First-principles data

Calculations on 2H-BaMnO3 (P63/mmc) with PBEsol yield an atomic volume of 14 Å³/atom. In experiments on BaMnO3 (P63/mmc), the volume is 13.54 Å³/atom (diffraction).
Calculations on CuMnSeTe (Fmm2) with rev-vdW-DF2 (remark: not the ground state) yield an atomic volume of 22 Å³/atom.
Calculations on CoZn (P-6m2) with PBEsol yield an atomic volume of 12 Å³/atom.
With MEAM (force field), we obtain for 8H-SiC (P63mc) (-1% biaxial strain in the (0001) plane) an atomic volume of 10 Å³/atom. Measurements on unstrained SiC (8-layer polytype, P63mc) find a volume of 10.34 Å³/atom (diffraction).
Calculations on Sr2HfRuO6 (I4/m) with RPBE yield an atomic volume of 13 Å³/atom.
Calculations on Hg<sub>3</sub>S<sub>3</sub>Se<sub>2</sub>TeZn<sub>3</sub> (P31m) with PBEsol yield an atomic volume of 25 Å³/atom.
Calculations on In2Al3NP4 (R3m) (at 2 GPa) with SevenNet-0 (machine-learned potential) yield an atomic volume of 20 Å³/atom.
Calculations on perovskite strontium stannate (Pnma) with PBEsol yield an atomic volume of 13 Å³/atom. Experiment gives it a volume of 13.07 Å³/atom (diffraction).
With PBE+U, we obtain for Mg3Tm (Pm-3m) an atomic volume of 27 Å³/atom.
Calculations on rock-salt NaCl (Fm-3m) with PBE+D3 yield an atomic volume of 23 Å³/atom. When it is measured, the volume is 22.19 Å³/atom (diffraction).
With PBE+U, we obtain for O<sub>9</sub>Te<sub>2</sub>V<sub>2</sub> (Fdd2) an atomic volume of 14 Å³/atom. Measurements on it find a volume of 13.21 Å³/atom (diffraction).
Calculations on stannite CuZn2GaSe4 (I-42m) with r²SCAN yield an atomic volume of 22 Å³/atom.